Hf2 Ta3 W3 in Immm / PET-OMat-S (machine-learned potential) / ΔEf 0.04 eV atom⁻¹
Al1 In3 P2 Sb2 in P3m1, (10-10)-plane biaxial strain: -0.5% / PBEsol / reflectance (589 nm) 40.55 % / index of refraction n for 589 nm light 4.320 / 589 nm extinction coefficient 0.875 / index of refraction n for 193 nm light 0.904 / 193 nm extinction coefficient 2.344
Bi2 Sb2 Se3 Te3 in Imm2 / AM05 (remark: doubtful: it includes the strain energy of another functional's geometry) / ΔEf -0.06 eV atom⁻¹
Al1 Bi1 S1 in Cmc2_1 / HSE06 (remark: doubtful: it includes the strain energy of another functional's geometry) / ΔEf -0.61 eV atom⁻¹
P4 Ta1 Ti3 in C2, at 12 GPa / PBEsol / volume 14.2 Å^3/atom
Sr2Pd3AuBi4 in P-4m2 / r2SCAN+SOC / mean density of states in a window of roughly ±0.2 eV centred on EF 0.422 states/eV per atom
tantalum disulphide in Pa-3 / rVV10 / volume 19.2 Å^3/atom; vs measured: TaS2 (Fmm2): volume = 35.06 Å³/atom (diffraction)
O1 Si1 Zr3 in Cmcm / MACE-MPA-0 (machine-learned potential) / volume 16.7 Å^3/atom
Ag5 Si3 in C2/m / PBEsol / volume 16.7 Å^3/atom
Na1 Sb1 Sn1 in P6_3mc / r2SCAN0 / calculated bandgap 0.90 eV
Gd4 P1 Sn1 Te2 in P2/m / r2SCAN / calculated bandgap 0.00 eV
antimony(V) chloride in P2_1/c, at 4 GPa / rVV10 / volume 23.1 Å^3/atom; vs measured: SbCl5 (P21/c) at ambient pressure: volume = 27.27 Å³/atom (diffraction)